DFT results

r2SCAN+D3(BJ) gives TiOCl (titanium(III) oxide chloride) [Pmmn, No. 59] (ε_biax = -1.5% in the (001) plane) a computed band gap of 0.0 eV. As measured, unstrained TiOCl (orthorhombic FeOCl type, Pmmn) has a band gap of 2.0 eV (optical spectroscopy).
HSE06 gives O8Ti3Zr [Pm, No. 6] ([100] axis strained uniaxially by +2%) a computed band gap of 4.4 eV.
PBE+D3(BJ) gives InVP2Cl2 [Amm2] a computed band gap of 0.0 eV.
PBE predicts that As4Ga5P [R3m, No. 160] has a computed band gap of 0.4 eV. Experiment gives GaP0.2As0.8 (alloy, F-43m) a band gap of 1.67 eV (polycrystal, 1e+17 carriers per cm³, 300 K, direct, electroreflectance).
rSCAN gives HfZrMo2N4 [Pmm2] a computed band gap of 0.0 eV.
PBE gives GeO4Zr [Cmmm, No. 65] a computed band gap of 1.3 eV.
PBE0 gives Al3P2As [Cm] a computed band gap of 2.8 eV.
PBEsol predicts that HgSe2Te4Zn5 [P3m1, No. 156] has a computed band gap of 0.3 eV.
PBEsol gives GeSi [P3m1, No. 156] ([11-20] axis strained uniaxially by +1.2%) a computed band gap of 0.2 eV. As measured, Si0.5Ge0.5 (alloy, amorphous) has an optical gap of 1.43 eV (film, hydrogenated a-Si,Ge:H, about 50 at.% Ge, magnetron sputtered, Tauc plot).
r2SCANh gives CaO6SrTi2 [Pmm2, No. 25] ([100] axis strained uniaxially by +0.75%) a computed band gap of 3.3 eV.
AM05 predicts that Ge2Si [C2/m] has a computed band gap of 0.5 eV.
rSCAN gives Hg4SSe3 [P-43m, No. 215] (+2.4% (001) biaxial strain, out-of-plane dimension fixed) a computed band gap of 0.0 eV.
PBE predicts that Sc2InAlN4 [P2/m] has a computed band gap of 1.4 eV.
TPSS predicts that HfN3Ti2 [I4/mmm, No. 139] (+2.4% (100) biaxial strain, out-of-plane dimension fixed) has a computed band gap of 0.0 eV.
PBEsol gives a sheet of WSe2 a computed band gap of 0.0 eV.
HSE06 gives In8SeSTe6 [Cmm2] (+3% uniaxial strain along [010], other dimensions held) a computed band gap of 0.5 eV.